Calculated properties

Formula, Symmetry, Case, Functional, Remark, Top optical phonon [cm-1], experiment
actinium dihydride, "Fm3̄m, no. 225", -1.5% uniaxial strain parallel to [111], SevenNet-l3i5 (machine-learned potential), without LO-TO splitting, 916, -
β′-CdAg, -, -, LDA, without LO-TO splitting, 145, -
CdZnO₂, "R3m, no. 160", +1% biaxial (112̄0) strain at constant perpendicular cell length, SevenNet-l3i5+D3(BJ) (machine-learned potential), without LO-TO splitting, 523, -
BGaAlP₃, "Imm2, no. 44", -, PET-MAD-S 1.6 (machine-learned potential), without LO-TO splitting, 662, -
Cs2SnI6, Fm-3m, -2% uniaxial strain along [111], PET-OMat-S (machine-learned potential), without LO-TO splitting, 150, -
indium(II) telluride, -, nanosheet, r2SCAN+D4+SOC, without LO-TO splitting, 206, -
aurous sulfate, "Fddd, no. 70", -, r2SCAN+D4, without LO-TO splitting, 1065, -
MnFe, "P4/mmm, no. 123", ε_biax = -3% in the (100) plane, MEAM (force field), without LO-TO splitting, 222, -
rock salt lead monotelluride, -, -, PBEsol, without LO-TO splitting, 44, "highest zone-centre phonon 25.81 cm⁻¹ (rocksalt, single crystal, 100 K, inelastic neutron scattering)"
aluminium arsenide, -, -, r2SCAN, without LO-TO splitting, 359, "highest zone-centre phonon 363 cm⁻¹ (zinc blende, Raman)"
La₂Ag₃Au₃Al₄, "Amm2, no. 38", -, MACE-MPA-0 (machine-learned potential), without LO-TO splitting, 319, -
TiCo, "Pm3̄m, no. 221", ε_biax = +0.75% in the (001) plane, MEAM (force field), without LO-TO splitting, 305, -
AuCu3-type YSn3, Pm-3m, "-3.6% uniaxial strain along [111], other dimensions held", PBEsol, without LO-TO splitting, 173, -
Al₃PAsSb, "P3m1, no. 156", -, PET-OMat-S (machine-learned potential), without LO-TO splitting, 409, -
L12 Ni₃Pt, "Pm3̄m, no. 221", -, vdW-DF2, without LO-TO splitting, 216, -
VPtSi, "F4̄3m, no. 216", -, PBEsol, without LO-TO splitting, 292, -
Cd₅MgS₅Se, "P31m, no. 157", -, PBEsol, without LO-TO splitting, 328, -
chalcopyrite zinc tin antimonide, -, "+1.6% strain along [001], no Poisson relaxation", PBEsol, without LO-TO splitting, 196, -
NiAs-type molybdenum mononitride, -, -, optB88-vdW, without LO-TO splitting, 608, -
VWN2, Pmm2, -, PET-OMat-S (machine-learned potential), without LO-TO splitting, 632, -
wurtzite aluminum monophosphide, -, -, PBE, without LO-TO splitting, 425, -
MgCdSe2, R3m, -, PET-OMAD-S (machine-learned potential), without LO-TO splitting, 273, -
HfTi₄Nb₂N₇, "R3m, no. 160", -, MACE-MPA-0 (machine-learned potential), without LO-TO splitting, 557, -
Zn₂NBr, -, "nanosheet, strained +1% along both in-plane axes", PET-OMat-S (machine-learned potential), without LO-TO splitting, 582, -
Na₆S₅O, "P31m, no. 157", -, PBEsol, without LO-TO splitting, 675, -
InScAl2O6, P21/c, -, SevenNet-0+D3(BJ) (machine-learned potential), without LO-TO splitting, 781, -
In₂NAs, "P4̄m2, no. 115", -, PBE+D3(BJ), without LO-TO splitting, 404, -
hcp elemental iron, -, ε_biax = +0.5% in the (0001) plane, optB88-vdW, without LO-TO splitting, 397, -
Ga₂CS, "R3m, no. 160", -, MACE-MPA-0 (machine-learned potential), without LO-TO splitting, 457, -
rock salt hafnium(IV) carbide, -, -, r2SCAN, without LO-TO splitting, 421, -
lithium hexafluoroarsenate(V), "R3̄, no. 148", -, PBEsol, without LO-TO splitting, 665, "highest zone-centre phonon 712 cm⁻¹ (powder, infrared absorption)"
SnSiO₄, "Cmmm, no. 65", ε_biax = -2% in the (001) plane, PBEsol, without LO-TO splitting, 869, -